First-principles data

TaNbC2 (space group R-3m), -1% biaxial strain in the (0001) plane; LDA; electronic DOS in a window of about ±0.2 eV centered on the Fermi energy 0.328 states/eV per atom; average Fermi velocity 7.754 10⁵ m/s; average in-plane stress (tensile positive) -6.614 GPa
Ge2SbS2I3 (space group Cmcm); TASK (remark: doubtful); reciprocal of the direction-averaged inverse hole effective mass 2.164 m_0
FeCoNi2 (space group Pmm2); WC (remark: doubtful: it includes the strain energy of another functional's geometry); formation enthalpy -0.07 eV/atom
gallium phosphide; RPBE+D3; Poisson's ratio ν_H in the Hill approximation 0.249; Vickers hardness predicted by an empirical model 7.424 GPa; speed of sound (longitudinal, polycrystalline) 6.086 km s⁻¹; transverse sound velocity v_t of the polycrystalline aggregate 3.519 km s⁻¹; θ_D^el 421.1 K; vs lab value: Poisson's ratio = 0.31 (single crystal), Knoop hardness = 9.5 GPa, longitudinal speed of sound = 6.32 km/s (298 K), transverse speed of sound = 3.75 km/s, Debye temperature = 460 K (zincblende, 0 K)